Calculated properties

K2S3 (#36), (100) facet, 3.6 Å film by DFT (PBEsol) -> surface formation energy 0.31 J/m²
Nb6VPd (I4/mmm), Cu substituting for Pd, 1 in 4 by N12 (remark: doubtful: it includes the strain energy of another functional's geometry) -> ΔE_sub 1.03 eV
Cu7Ge (#225), neutral Ge-on-Cu antisite (next to 12 Cu), 32-atom cell, Ge-rich by PET-MAD-S 1.6 (machine-learned potential) -> E_f 0.06 eV
Hf6GaSb2 (P-62m), Bi substituting for Sb, 1 in 6 by optB88-vdW -> electronic DOS in a window of about ±0.4 eV centered on the Fermi energy 0.394 states/eV per atom
BiInRb2I6 (#225) by r2SCAN meta-GGA -> CBM effective mass 0.09 mₑ
Ga4InPt3Ca2 (#115), neutral Ca-on-Ga antisite (site 2 of 3), 30-atom cell, from the pure elements by r2SCAN+SOC (remark: doubtful: it includes the strain energy of another functional's geometry) -> E_f 0.80 eV
InAgCa2 (#225) by HISS -> calculated bandgap energy 0.00 eV
Ti4TaAl2C3 (R3m), B substituting for C (site 3 of 3), 1 in 12 by DFT (PBEsol) -> electronic DOS in a window of about ±0.4 eV centered on the Fermi energy 0.360 states/eV per atom
Pd4Zn2GaSn (P4/mmm), neutral Zn vacancy (14-fold site), 32-atom cell, from the pure elements by r2SCAN+SOC -> E_f 0.57 eV
ZrSiP2 (#6) by r2SCAN meta-GGA -> cell length a 3.719 Å, length of lattice vector b 3.637 Å, c-axis lattice parameter 5.347 Å, angle β between the conventional lattice vectors a and c 110.0 degrees
RhIr2Fe, (100)-oriented slab, about 8 Å thick ({110} on the underlying tetragonal axes), with Ru for the outermost Fe by DFT (PBEsol) -> calculated bandgap energy 0.00 eV
YbLaSe3 (#63) by r2SCAN meta-GGA -> ρ_calc 6.792 g/cc, c-axis lattice parameter 10.00 Å; vs measured: a = 4.062, b = 13.094, c = 9.932 Å (diffraction, on the paper's own axes)
In2PSb (#156), neutral In-on-P antisite (site 2 of 3), 36-atom cell by BEEF-vdW (remark: doubtful: the moment doesn't fit the electron count, so bands are partly filled on this k-mesh) -> total spin magnetic moment of the cell 1.106 Bohr magnetons, maximum spin magnetic moment on a single atom 0.123 Bohr magnetons
SnAl2O4 (Ama2), neutral Al vacancy, 42-atom cell by DFT (PBEsol) -> total spin magnetic moment of the cell 1 Bohr magnetons, maximum spin magnetic moment on a single atom 0.160 Bohr magnetons
InTi4GeC2 (#187), neutral In vacancy defect, 32-atom cell by HSE06 hybrid DFT -> electronic DOS in a window of about ±0.4 eV centered on the Fermi energy 0.380 states/eV per atom
NpNa4O5 (#87), neutral O vacancy defect (6-fold site), 30-atom cell by HSE06 hybrid DFT (remark: doubtful) -> calculated width of the largest electronic gap close to E_F 2.286 eV
GaInNb6 (#200) by PET-MAD-S 1.6 (machine-learned potential) -> polycrystalline shear wave velocity 2.470 km s⁻¹, Debye temperature from elastic constants 314.9 K
Zr2NaAsTe2 (#166), Hf substitutional on Zr, 1 in 8 by r2SCAN meta-GGA -> electronic DOS in a window of about ±0.4 eV centered on the Fermi energy 0.292 states/eV per atom
Ti2Zr3Mg (#123), (110) facet, 8.5 Å film by r2SCAN meta-GGA -> electronic DOS in a window of about ±0.2 eV centered on the Fermi energy 1.399 states/eV per atom
C15 Co2Nb (#227), Zr substitutional on Co, 25% Zr by HSE12s -> electronic DOS in a window of about ±0.4 eV centered on the Fermi energy 0.567 states/eV per atom
Ni5Ta (#65), (100) facet, 7.2 Å film by DFT (PBEsol) -> calculated bandgap energy 0.00 eV
TiZr2N (#71), (100) facet, 4.9 Å film by r2SCAN meta-GGA -> surface formation energy 2.27 J/m²
GaIn5As3Sb3 (#8), neutral In vacancy defect (site 1 of 5), 36-atom cell, from the pure elements by HSE06 hybrid DFT (remark: doubtful: it includes the strain energy of another functional's geometry) -> E_f 3.04 eV
Mo2SSe2Te, Sb substitutional on Te in a sheet, 12.5% Sb by DFT-LDA (remark: doubtful) -> CBM depth below vacuum 5.23 eV
MnCu2SiSe4 (#121), neutral Li interstitial, 32-atom cell by r2SCAN meta-GGA -> largest displacement of a host atom 0.100 Å
SnPd2Sc2 (#127), Pb substitutional on Sn, 1 in 6 by r2SCAN+SOC -> electronic DOS in a window of about ±0.4 eV centered on the Fermi energy 0.542 states/eV per atom
BaTaSbO6 (P312) by TM -> atomic volume 15.8 A^3/atom
Ba2Au3Cu (Fmmm), neutral Cu vacancy, 36-atom cell by r2SCAN meta-GGA -> mean outward displacement of first-shell atoms from the defect site 0.062 Å, largest displacement of a host atom 0.086 Å
Zr6B2CS3 (P-1), Cl substituting for S (site 1 of 2), 1 in 9 by r2SCAN meta-GGA -> cell length a 3.503 Å, length of lattice vector b 7.342 Å, c-axis lattice parameter 8.135 Å, average bond length at the dopant site (6 nearest neighbors) 2.798 Å, lattice volume change on a per-atom basis 0.556 %
BaGeAs2 (#122) by r2SCAN meta-GGA -> bulk modulus B_0 44 GPa
Au2BaGeS2Se2 (#18) by MACE-MPA-0 (machine-learned potential) -> formation energy per atom -0.72 eV/atom
NiIrSe4 (#12), neutral Se vacancy defect (next to 2 Ir and 1 Ni), 36-atom cell, from the pure elements by PET-OMat-S (machine-learned potential) (remark: doubtful: it includes the strain energy of another functional's geometry) -> E_f 1.46 eV